Simulation summary

A15 IrTi3 in Pm-3n, cubic | r2SCAN+D3 | unit-cell edge length a: 4.972 angstrom; vs experimental value: a = 5.008 Å (A15)
LiNaHSiB3O8 in P21/c, monoclinic | RPBE | unit-cell edge length a: 6.946 angstrom | cell parameter along the b axis: 14.207 angstrom | c lattice constant: 7.935 angstrom | β: 124.48 deg
Sr2YbNbO6 in P21/c | r2SCANh | unit-cell edge length a: 5.776 angstrom | cell parameter along the b axis: 5.821 angstrom | c lattice constant: 9.993 angstrom | β: 125.08 deg; vs experimental value: a = 5.79, b = 5.817 Å (295 K, neutron powder diffraction, on the paper's own axes)
linnaeite (Co3S4) | vdW-DF3-opt2 | unit-cell edge length a: 9.241 angstrom; vs experimental value: a = 9.42 Å (H1_1 (spinel type), diffraction)
VNdO4 in I41/amd, tetragonal | PBE+U | unit-cell edge length a: 7.425 angstrom | c lattice constant: 6.472 angstrom; vs experimental value: a = 7.329, c = 6.436 Å (zircon)
Nb2Rb3AsSe11 in Cc, monoclinic | PBE+D3 | unit-cell edge length a: 14.986 angstrom | cell parameter along the b axis: 13.174 angstrom | c lattice constant: 9.929 angstrom | β: 99.31 deg
Sc2Cu2Sr3O5S2 in I4/mmm, tetragonal | GGA-PBEsol | unit-cell edge length a: 4.042 angstrom | c lattice constant: 25.620 angstrom; vs experimental value: a = 4.07, c = 26.02 Å (powder X-ray diffraction)
Tl3CuNb2Se12 in P21/c | GGA-PBEsol | unit-cell edge length a: 9.537 angstrom | cell parameter along the b axis: 13.186 angstrom | c lattice constant: 16.735 angstrom
D019 YAl3 in P63/mmc | RPBE | unit-cell edge length a: 6.341 angstrom | c lattice constant: 4.650 angstrom; vs experimental value: a = 6.276, c = 4.582 Å
Mo4GaS8 in F-43m, cubic | SCAN | unit-cell edge length a: 9.776 angstrom; vs experimental value: a = 9.74 Å (diffraction)
skutterudite RhAs3 | B3LYP | unit-cell edge length a: 8.611 angstrom; vs experimental value: a = 8.443 Å
Lu7CsSe11 in Cmce, orthorhombic | rVV10 | unit-cell edge length a: 16.004 angstrom | cell parameter along the b axis: 14.016 angstrom | c lattice constant: 19.708 angstrom; vs experimental value: a = 15.849, b = 13.858, c = 19.509 Å (293 K, diffraction, on the paper's own axes)
NiLa3 in Pnma, orthorhombic | GGA-PBE | unit-cell edge length a: 7.177 angstrom | cell parameter along the b axis: 10.250 angstrom | c lattice constant: 6.606 angstrom
IrS2 in Pnma, orthorhombic | MS2 | unit-cell edge length a: 19.858 angstrom | cell parameter along the b axis: 3.575 angstrom | c lattice constant: 5.637 angstrom; vs experimental value: a = 19.791, b = 3.567, c = 5.624 Å (diffraction, on the paper's own axes)
zinc-blende GaAs | r2SCAN+rVV10 | unit-cell edge length a: 5.646 angstrom; vs experimental value: a = 5.65 Å (unstrained)
cubic CoO in Fm-3m, cubic | HSE | unit-cell edge length a: 4.250 angstrom; vs experimental value: a = 4.26 Å (experimental column of Table I)